Ca2Si5N8 (Cc) | HSE06, on the structure from r²SCAN | electronic permittivity in HSE06 3.92
CsSb2S4 (P-1) | HSE06, on the structure from r²SCAN+rVV10 | electronic permittivity in HSE06 6.64
rutile titanium dioxide | HSE06, on the structure from r²SCAN | electronic permittivity in HSE06 6.04; vs experiment: electronic permittivity 7.33 (rutile, low temperature)
ZnCrO4 (Cmcm) | HSE06, on the structure from r²SCAN | electronic permittivity in HSE06 4.02
Ca2AlF7 (Pnma) | HSE06, on the structure from r²SCAN | electronic permittivity in HSE06 2.01
MgInGaO4 (No. 160) | HSE06, on the structure from r²SCAN | electronic permittivity in HSE06 3.50
Cu2ZnSiSe3S (No. 8) | HSE06, on the structure from r²SCANh | electronic permittivity in HSE06 6.79
herzenbergite (tin monosulfide) | HSE06, on the structure from r²SCAN+rVV10 | electronic permittivity in HSE06 11.89; vs experiment: electronic permittivity 19 (single crystal, along b, 300 K, oscillator fit to polarised far-infrared reflectivity)
chromium dinitride (CrN2) (No. 194) | HSE06, on the structure from r²SCAN | electronic permittivity in HSE06 25.00
neodymium scandate (NdScO3) (No. 185) | HSE06, on the structure from r²SCAN | electronic permittivity in HSE06 3.82
stronalsite (Na2SrAl4Si4O16) | HSE06, on the structure from r²SCAN | electronic permittivity in HSE06 2.40
Ca3GaN3 (P21/c) | HSE06, on the structure from r²SCAN | electronic permittivity in HSE06 5.40
AgCu2TaS4 (No. 111) | HSE06, on the structure from r²SCANh | electronic permittivity in HSE06 4.79
Tl3ScSe3 (P21/m) | HSE06, on the structure from r²SCAN+rVV10 | electronic permittivity in HSE06 8.81
Zn2GeS4 (No. 121) | HSE06, on the structure from B3LYP | electronic permittivity in HSE06 5.04
HfV2O6 (No. 12) | HSE06, on the structure from r²SCAN+U | electronic permittivity in HSE06 4.09
wurtz-stannite Ag2CdSiS4 | HSE06, on the structure from r²SCAN | electronic permittivity in HSE06 5.37
Ag2HgSiSe2S2 (No. 5) | HSE06, on the structure from r²SCAN | electronic permittivity in HSE06 6.76
Ca3Pb2O7 (No. 36) | HSE06, on the structure from r²SCANh | electronic permittivity in HSE06 4.32
YSb3S6 (P21/m) | HSE06, on the structure from r²SCAN+rVV10 | electronic permittivity in HSE06 10.59
Ba2Zn7F18 (No. 2) | HSE06, on the structure from r²SCAN | electronic permittivity in HSE06 2.34
SiP4O12 (No. 60) | HSE06, on the structure from r²SCAN | electronic permittivity in HSE06 2.32
alpha-alumina | HSE06, on the structure from r²SCAN | electronic permittivity in HSE06 3.04; vs experiment: electronic permittivity 3.1 (single crystal, 300 K)
Ca3Ga2Ge3O12 garnet | HSE06, on the structure from r²SCAN | electronic permittivity in HSE06 3.35